First-principles data

Compound  Symmetry  experiment  Theory  Result
NaZn2(SeO3)2(OH)  Pnma, no. 62  -  r²SCAN  ΔE(VB1–VB2) 0.00 eV
rock-salt RbH  -  formation enthalpy = -52.3 kJ/mol (powder, tabulated standard enthalpy of formation)  r²SCAN+rVV10  formation energy per atom -0.3 eV/atom
Ti3InGa2  P4/mmm, no. 123  -  r²SCAN  resistivity × MFP, worst axis 41.7 ×10⁻¹⁶ Ω m²
Zr4CuSi4  C2/m, no. 12  -  r²SCAN  average volume per atom 17 Å³/atom
Hf2MoFe5B2  P4/mbm, no. 127  -  r²SCAN  logarithmic volume derivative of the magnetic moment 13.3; B 187 GPa
RbCoZnH6  P312, no. 149  -  r²SCAN  formation energy per atom -0.2 eV/atom
Ba3Ag2Zn2P4  P-3m1  -  r²SCAN+rVV10  n(Ba 5p) per atom summed over filled states 6.0; band center ε_5p − EF of occupied Ba states -13.84 eV; n(Ag 4d) per atom summed over filled states 9.8; band center ε_4d − EF of occupied Ag states -5.42 eV; n(Zn 3d) per atom summed over filled states 10; band center ε_3d − EF of occupied Zn states -7.71 eV
BaPt2ZnGa  I-4m2, no. 119  -  r²SCAN  rigidity modulus 23.2 GPa; modulus of elasticity 64.0 GPa; Poisson's ratio ν 0.38; density 10.4 g/cm³; B 88.8 GPa; universal elastic anisotropy index 0.98
NbFeOsAl  F-43m, no. 216  -  r²SCAN  Eg (r2SCAN, no SOC) 0.12 eV
CrV6Sb3O24  R3, no. 146  -  r²SCAN+U  opposite-spin valence band edge below the VBM 0.78 eV; energy of the other spin channel's band edge above the conduction band minimum 0.07 eV
Ba3Ca5  R-3m  -  r²SCAN  total magnetic moment per atom 0.0 μ_B/atom
Sc5AgIn4  P4/mmm, no. 123  -  r²SCAN  unscreened Drude plasma energy 3.31 eV; lowest unscreened intraband plasma energy over electric-field directions 2.79 eV; lowest plasmon excitation energy 12.52 eV; αs (opaque sample) 45 %; daylight transmittance of a 10 nm film 27 %; width of the energy range where the principal components of Re ε differ in sign 0.00 eV